{"compound": "tetragonal BaYAs", "space_group": "I4/mmm", "method": "DFT-r2SCAN", "volume [Å³/atom]": 31.3}
{"compound": "ZrPt2Ni", "space_group": "I4/mmm", "method": "rev-vdW-DF2", "volume [Å³/atom]": 15.4}
{"compound": "BaAg2", "space_group": "P6/mmm", "observed": "BaAg2 (Imma): volume = 28.16 Å³/atom (diffraction)", "method": "PET-OMat-S (machine-learned potential)", "volume [Å³/atom]": 30.7}
{"compound": "TaNbTe", "space_group": "P4mm", "method": "rVV10", "volume [Å³/atom]": 22.4}
{"compound": "Hf3NbC2Si2", "space_group": "P3m1", "system": "+4.5% uniaxial strain along [1-100]", "method": "PET-OMat-S (machine-learned potential)", "volume [Å³/atom]": 15.5}
{"compound": "orthorhombic ordered Mg0.5Cd0.5Se", "space_group": "Amm2", "system": "+1% biaxial strain parallel to (100)", "method": "vdW-DF-cx", "volume [Å³/atom]": 28.6}
{"compound": "trigonal TaMoCo", "space_group": "P3m1", "method": "DFT-PBEsol", "volume [Å³/atom]": 14.6}
{"compound": "CsK3S2", "space_group": "Fmmm", "method": "DFT-r2SCAN", "volume [Å³/atom]": 37.0}